crystal & symmetry & method & remark & highest phonon wavenumber at q = 0 (without LO–TO splitting) [1/cm] & experimental value \\
\hline
LaDyIn2O6 & Pmn21 & r2SCAN+rVV10 & without LO-TO splitting & 624 & - \\
MgGeAs2 & I-42d & HSEsol & without LO-TO splitting & 300 & - \\
SrCd$_{3}$O$_{4}$ & Cmmm, orthorhombic & r2SCAN0 & without LO-TO splitting & 512 & - \\
Ba$_{4}$Sr$_{2}$Lu$_{3}$Bi$_{3}$O$_{18}$ & Cm, monoclinic & r2SCAN & without LO-TO splitting & 686 & - \\
NaV2O4 & C2/c & r2SCAN+U & without LO-TO splitting & 634 & - \\
ZrO$_{2}$ & P4$_{2}$/nmc, tetragonal & PBE0 & without LO-TO splitting & 661 & highest zone-centre phonon 648 cm⁻¹ (tetragonal, powder, Raman spectroscopy) \\
huntite-type NdAl3(BO3)4 & - & r2SCANh & without LO-TO splitting & 1384 & highest zone-centre phonon 1367 cm⁻¹ (powder, IR absorption in KBr) \\
SrAuO$_{2}$ & C2/m, monoclinic & PBE0 & without LO-TO splitting & 627 & - \\